DFT results

- CmBO3 (space group R-3c): hybrid DFT (HSE06) calculated band gap 5.60 eV
- HeAlF3 (space group Pm-3m, no. 221): DD-r2SCANH calculated band gap 16.06 eV
- Ti$_{2}$O$_{3}$(SO$_{4}$) (space group Pna2$_{1}$): DD-r2SCANH calculated band gap 6.93 eV
- CoV$_{2}$O$_{6}$ (space group C2/c): r2SCAN+U calculated band gap 2.29 eV
- CuBS2 (space group I-42d): evGW0 calculated band gap 2.68 eV [lab value: band gap 3.61 eV (powder, UV-Vis diffuse reflectance)]
- TmScPt$_{4}$Sn$_{2}$ (space group P4/mmm): DFT (PBE) (remark: 4f levels left out) calculated band gap 0.00 eV
- Rb2LiAlF6 (space group Fm-3m), start: r²SCAN: GW (G0W0@r2SCAN) calculated band gap 12.60 eV
- Tl$_{2}$BaHgF$_{6}$ (space group R$\bar{3}$): r2SCANh calculated band gap 4.35 eV
- ZnCoCrO$_{4}$ (space group P$\bar{4}$m2): r2SCAN+U calculated band gap 2.19 eV
- Ca$_{2}$CuZn$_{2}$P$_{3}$ (space group P6$_{3}$/mmc): HSEsol calculated band gap 0.85 eV
- PtTeCl (space group P2$_{1}$/c): hybrid DFT (HSE06) calculated band gap 1.53 eV
- ordered Ba$_{1.5}$Ca$_{0.5}$AuBi (space group Pn$\bar{3}$m), spin polarization neglected: r2SCAN+rVV10 calculated band gap 0.33 eV